DFT results

1. InPtAgGa (No. 216), lattice fixed to that of MgPtAgGa: r2SCAN theoretical band-gap energy 0.00 eV
2. zincblende GaAs, -3% axial strain in the [111] direction: PBE (remark: without LO-TO splitting) maximum zone-center phonon frequency (no LO-TO splitting) 264 cm^-1; vs observed: unstrained GaAs (F-43m): highest zone-centre phonon = 267.5 cm⁻¹ (zone-centre TO phonon)
3. orthorhombic perovskite BaPbO₃, +1.6% isotropic strain within the (001) plane: PBE theoretical band-gap energy 0.16 eV
4. Sn₂HfS₅Se (No. 156): LDA (remark: doubtful: it includes the strain energy of another functional's geometry) heat of formation -0.86 eV per atom
5. SiGe (No. 11), +1% isotropic strain within the (001) plane: GFN1-xTB (tight binding) (remark: doubtful: the gap is so narrow that the bands may be inverted) hole effective mass (harmonic mean over directions) 0.172 mₑ
6. Cs₃AlO₃ (No. 14): HSE06@PBE theoretical band-gap energy 4.18 eV
7. YTaO₄ (No. 65): SevenNet-l3i5 (machine-learned potential) polycrystalline shear modulus in the Voigt-Reuss-Hill approximation 72.29 GPa, polycrystalline Young's modulus (Hill) 190.2 GPa, Hill-averaged Poisson ratio 0.316, speed of sound (longitudinal, polycrystalline) 6.296 km/s, transverse elastic wave velocity in the polycrystal 3.269 km/s, θ_D from the mean sound velocity 455.7 K; vs observed: YTaO4 (P2/c): Young's modulus = 182 GPa (film, nanoindentation)
8. SiC (F-43m), on the lattice of GeC: PBEsol+D3 bulk modulus B 121 GPa; vs observed: unstrained SiC (β (cubic), F-43m): bulk modulus = 224 GPa